Simulation summary

1. orthorhombic Ru2ScKO6 [Imm2]: r2SCAN magnetic moment 0.40 μB per atom
2. trigonal Mn4NbZr [P-3m1]: r2SCAN (remark: doubtful: the cells may be in different spin or electronic states, so their differences needn't come from the stated change) lattice parameter a 5.182 Å, c-axis lattice parameter 8.065 Å, crystallographic density Dx 7.151 g/cm3, mean nearest-neighbour (NN) spacing 2.630 Å, mean separation ⟨d⟩ between zirconium and its 16 closest neighbors 3.044 Å
3. monoclinic Cu5Ni2Co [Pm]: r2SCAN density of electronic states g(E) within roughly 0.4 eV on either side of the Fermi level 0.645 states/eV per atom, spin polarisation in the vicinity of the Fermi level -49.01 %, largest atomic spin magnetic moment 2.016 μB
4. monoclinic InMgCsAs2 [C2/m]: r2SCAN (remark: doubtful) direction-averaged hole mass mh (harmonic mean) 0.952 mₑ
5. Heusler InPd2Sc (110) surface, film thickness 9.2 Å: rVV10 surface energy 1.31 J m⁻²
6. monoclinic Sn2SrTe3 (010) surface [C2/m], film thickness 20.5 Å: r2SCAN surface energy 0.45 J m⁻²
7. hexagonal Rh3W [P6_3/mmc], Mg atom occupying a W lattice site, 1/6 substitution: r2SCAN lattice parameter a 5.455 Å, c-axis lattice parameter 4.362 Å, mean dopant–neighbour distance over the 12 closest atoms 2.741 Å, relative change in volume per atom 0.105 %
8. monoclinic InPt2Sr2 [C2/c]: MACE-MPA-0 (machine-learned potential) V/N 25.9 Å³ per atom; vs measured: volume 24.86 Å³/atom (diffraction)